| Formula | Space group | System | Functional | Result | lab value |
|---|---|---|---|---|---|
| schafarzikite (FeSb₂O₄) | - | - | vdW-DF2 | calculated E_gap 0.0 eV | - |
| pyrite CoS₂ | - | - | PBEsol | spin magnetic moment of Co 0.76 Bohr magnetons | ordered moment 0.85 μB (for Co, neutron diffraction) |
| NaH₃Se₂O₆ | P2₁/c, #14 | structure from r2SCAN relaxation | G₀W₀@HSE06 | calculated E_gap 7.8 eV | optical gap 4.95 eV (α, single crystal, 293 K, optical absorption edge) |
| chalcopyrite CdSnAs2 | I-42d | - | vdW-DF2 | P-wave velocity 3.55 km/s; shear sound velocity 1.95 km/s; Debye temperature 202 K | transverse speed of sound 2.06 km/s, Debye temperature 234.4 K (T to 0 K) |